vdW-DF3-opt2 gives AgI2Br (space group Cmcm, #63) a theoretical band gap of 0.00 eV.

r²SCAN predicts that La2Pt2Al intermetallic (space group Immm, #71) has a theoretical band gap of 0.00 eV.

HSE06 predicts that La4O5F2 (space group R-3m, #166) has a theoretical band gap of 5.50 eV.

r²SCAN gives CuZn2RhO4 (space group R-3m) a theoretical band gap of 1.47 eV.

As measured, YOF (R-3m) has a band gap of 7.2 eV (powder). HSE06 predicts that rhombohedral yttrium oxyfluoride (space group R-3m, #166) has a theoretical band gap of 6.64 eV.

HSE06 predicts that KBO2 (space group Pnma) has a theoretical band gap of 5.99 eV.

HSE06 gives sodium titanium sulfide (Na2TiS3) (space group C2/m, #12) a theoretical band gap of 2.03 eV.

r²SCAN+rVV10 gives sodium barium phosphide (Na4BaP2) (space group R-3m, #166) a theoretical band gap of 1.44 eV.